DFT results

cerium-doped ZrO2, antipolar orthorhombic phase (Pbca), dopant concentration 12.5% of cation sites, cell and ions relaxed to zero stress, single Zr28Ce4O64 SQS cell by r²SCAN+rVV10 -> average effective coordination number of Ce 6.8, mean bond length at Ce sites 2.269 Å, average effective coordination number of Zr 6.8, mean bond length at Zr sites 2.154 Å, average effective coordination number of O 3.4, mean bond length at O sites 2.163 Å
Ru (space group P63/mmc), C-C pair (interstitial C), 96-site supercell by r2SCAN (remark: not checked against measurements; may not be converged with the cell's size; may not be converged with the k-mesh) -> binding energy E_b in the most energetically favorable arrangement identified (positive values indicate attraction) 0.031 eV
unsupported 8-cation-layer (011) slab cleaved from ferroelectric o-ZrO2 (Pca21), polar axis c, with 1 × (O²⁻ added on the positive face and O²⁻ taken off on the negative face) per 38 Å² cell by PBEsol on r²SCAN+rVV10 geometries (remark: not checked against measurements; includes the effect of the field from its faces' net charge; it may have no barrier to the lower form; rough, as the bare film leaves this phase; only metastable) -> energy change ΔE on adding charges to the faces of the bare film, per pair (negative if exothermic) 1.912 eV
aqueous-phase substitution reaction [Au(H2O)2]⁺ + C2H3N3 → [Au(C2H3N3)(H2O)]⁺ + H2O, ligand, in any protonation state: 1,2,4-triazole by ωB97M-V/SMD//B3LYP-D4 with no outer waters (remark: this method missed its lab check; the method's mean absolute error on like measurements is 8.1 log units) -> log₁₀ K_bind (25 °C) 10.2, standard reaction free energy ΔG° at 25 °C -58.3 kJ mol⁻¹
gas-phase reaction BMe2Et → BMe2 + Et by ωB97M(2)//PBE0-D3(BJ) (remark: not checked against measurements) -> DH_298 (bond dissociation enthalpy) 423.2 kJ mol⁻¹
amorphous InGaZnO4 of low density (5.53 g/cm³), O atom (bonded to 2 In and 1 Ga; 2.78 Å from the defect) at an O vacancy holding one H (charge -1; as H on metal; the missing O was bonded to 3 In and 1 Ga; nearest metals Zn at 1.4 Å, In at 1.8 Å, In at 2.3 Å, Ga at 3.0 Å and Ga at 3.5 Å) by r2SCAN (remark: such values missed their lab check; a learned potential made the glass; metals trap two of the electrons, and in HSE06 such forms are almost never as stable as charge +1; includes a lasting rearrangement of the glass; the sign means little, as η is near 1) -> oxygen-17 quadrupolar coupling C_Q -4.62 MHz, quadrupolar asymmetry parameter η_Q 0.90
barium copper phosphide BaCu8P4 (space group I4/m) by r2SCAN -> unit-cell parameter a 10.140 Å, lattice constant c 3.836 Å; vs lab value: a = 10.192, c = 3.878 Å (structure determination)
Ca-doped wurtzite ZnO with Ca on 25% of cation sites, (0001) film, +1% epitaxial strain, one Zn36Ca12O48 SQS supercell, single-domain state by r²SCAN+rVV10 (remark: this method missed its lab check) -> substrate-clamped piezoelectric constant d33,f in the out-of-plane direction 14.26 pm/V
Pca2₁ HfO2 with 3.12% Sr on cation sites, compensated by vacancies on 1.56% of O sites, (111) film, equibiaxial strain -3%, one SQS realization (Hf31SrO63), lowest unconstrained path found for polarization switching in 32 f.u. by PBEsol (remark: not checked against measurements; the path passes a structure below both polar states) -> polarization reversal barrier 21.8 meV per formula unit
CH3N(CH3)CH2CHN(C)CH3(ads) on CoAl(110) with Al/Co termination by r²SCAN+rVV10//rev-vdW-DF2 (remark: the same calculation in rev-vdW-DF2 missed its lab check; the slab's lower magnetic state isn't used) -> formation energy relative to CH4(g), NH3(g) and H2(g) 6.07 eV
PhSH adsorbed on bare TiN(100), molecularly adsorbed at 0.86 per nm² by vdW-DF2 (remark: the same calculation in r2SCAN+rVV10 missed its lab check) -> electronic adsorption energy ΔE_ads, exothermic negative -0.83 eV
gaseous SbCl2(OMe), name: dichloro(methoxo)antimony by binary-encounter-Bethe (BEB) theory on Hartree-Fock orbitals with an ωB97M-V threshold (remark: not checked against measurements) -> maximum total electron ionization cross section σ_max 13.9 Å², incident electron energy at maximum ionization cross section 73 eV
Pca2₁ ZrO2 with 12.5% Gd on cation sites, compensated by vacancies on 3.12% of O sites, coherently strained (111) film, +2% biaxial, disorder represented by one Zr28Gd4O62 quasirandom cell, single ferroelectric domain, 1-axis long, 3-axis parallel to the fluorite-referenced polarization by r2SCAN (remark: not checked against measurements; the polar phase is strongly distorted; a more distorted form of the stress-free polar phase is lower) -> piezoelectric tensor component e31 -2.08 C/m², piezoelectric tensor component e32 -2.19 C/m², piezoelectric tensor component e15 -0.15 C/m², piezoelectric tensor component e24 0.95 C/m²
wurtzite Al0.75Sc0.25N with charge-compensating vacancies on 4.17% of cation sites and 4.17% of N sites, cell relaxed to zero stress, single Al34Sc12N46 SQS, all units switched together via the layered hexagonal phase by r²SCAN+rVV10 (remark: not checked against measurements) -> polarization reversal barrier 73.0 meV per formula unit, energy of the switched state relative to the initial state, with the dopant sites unchanged 1.4 meV per formula unit
Zr(OMe)4 adsorbed on hydroxylated α-Al2O3(0001), with 15.3 bridging OH per nm², coverage 0.73 per nm², intact by RPBE-D3//r²SCAN+rVV10 (remark: not checked against measurements; counts from the monomer, though the vapour can be largely dimers) -> electronic adsorption energy ΔE_ads, exothermic negative -1.52 eV
C2H6 on the Si(100)-(2×1):F surface, one F on every dimer atom, molecularly adsorbed at 0.85 per nm² by r²SCAN+rVV10 -> shortest nonbonded H···Si distance between adsorbate H and surface Si 3.11 Å, largest C-H bond length change upon adsorption 0.006 Å, largest Δr(C–C) upon adsorption -0.002 Å
Pca2₁ Hf0.5Zr0.5O2 with 3.12% Mg on cation sites, compensated by vacancies on 1.56% of O sites, coherently strained (111) film, -3% biaxial, disorder represented by one Zr16Hf15MgO63 quasirandom cell, single ferroelectric domain, 1-axis long, 3-axis parallel to the fluorite-referenced polarization by PBEsol (remark: not checked against measurements) -> piezoelectric tensor component e33 -2.13 C/m², piezoelectric tensor component e31 -0.87 C/m², piezoelectric tensor component e32 -1.79 C/m², piezoelectric tensor component e15 -0.13 C/m², piezoelectric tensor component e24 0.81 C/m²
isolated neutral C–Au diatomic system, lowest-energy electronic solution found, vs. two non-interacting atoms by scalar-relativistic r²SCAN (remark: not checked against measurements) -> interaction energy ΔE_int at 1.1 Å 25.64 eV, interaction energy ΔE_int at 1.2 Å 13.61 eV, interaction energy ΔE_int at 1.3 Å 6.215 eV, interaction energy ΔE_int at 1.4 Å 1.722 eV, interaction energy ΔE_int at 1.5 Å -0.922 eV, interaction energy ΔE_int at 1.6 Å -2.388 eV
loss of Br⁻ from CoBr(CO) on gas-phase electron attachment to leave neutral Co(CO) by ωB97M-V//ωB97X-D3(BJ) (remark: not checked against measurements; spin-contaminated) -> thermodynamic energy threshold E_thr at 0 K 0.86 eV
the gas-phase silylation SiH2I2 + SiH4 → SiH3SiHI2 + H2 by transition-state theory with Eckart tunneling on CCSD(T)//ωB97X-D3(BJ) (remark: not checked against measurements; its basis overbinds saddles with such heavy atoms, so the barrier is probably too low) -> log10 of the high-pressure-limit rate constant (cm³ molecule⁻¹ s⁻¹) at 100 °C -51.5, log10 of the high-pressure-limit rate constant (cm³ molecule⁻¹ s⁻¹) at 200 °C -43.4, log10 of the high-pressure-limit rate constant (cm³ molecule⁻¹ s⁻¹) at 300 °C -38.1, log10 of the high-pressure-limit rate constant (cm³ molecule⁻¹ s⁻¹) at 400 °C -34.3
CO on Si-terminated tetragonal MoSi2(112) in the presence of preadsorbed oxygen (7.3 × 10¹⁴ atoms/cm²), 1.24 nm² surface supercell by RPBE//rev-vdW-DF2 (remark: the same calculation in rev-vdW-DF2 missed its lab check on clean surfaces; the surface itself rearranges; the layer rearranges into a lower form than its reference; the layer has a lower arrangement that the search missed; may include a further rebuilding of the surface) -> adsorbate binding energy (negative = attractive) -0.53 eV, E_ads − E_ads(clean surface), positive if weaker -0.21 eV
amorphous indium-gallium oxide (2:1 In:Ga), O atom (bonded to 5 In; 3.21 Å from the defect) at an O vacancy (charge 0; the missing O was bonded to 4 In; nearest metals In at 1.9 Å, In at 2.1 Å, In at 2.2 Å, In at 2.6 Å and In at 3.6 Å) by LAK on r²SCAN geometries (remark: such values missed their lab check; a learned potential made the glass; it may ionize in a larger cell) -> oxygen-17 quadrupolar coupling C_Q -1.86 MHz
diffusion of the N self-interstitial along the (10-12) twin boundary in WC-type TaN by RPBE (remark: not checked against measurements) -> barrier height for diffusive migration along [1-210] 0.93 eV, barrier height for diffusive migration along [10-1-1] 3.14 eV, minimum migration barrier over directions, relative to the bulk value -1.49 eV, migration barrier in the easiest direction minus the bulk's, plus the segregation energy -6.17 eV
polar orthorhombic (Pca21) Hf0.5Zr0.5O2 with Y on 6.25% of the cation sites and compensating vacancies on 1.56% of the O sites, clamped to the polar phase's (001) plane at +2% biaxial strain, in its own lowest orientation, one quasi-random Hf15Zr15Y2O63 cell by r²SCAN+rVV10 -> unit-cell volume per cation site 34.57 Å^3, mean of the two in-plane normal stresses (positive in tension) 5.8 GPa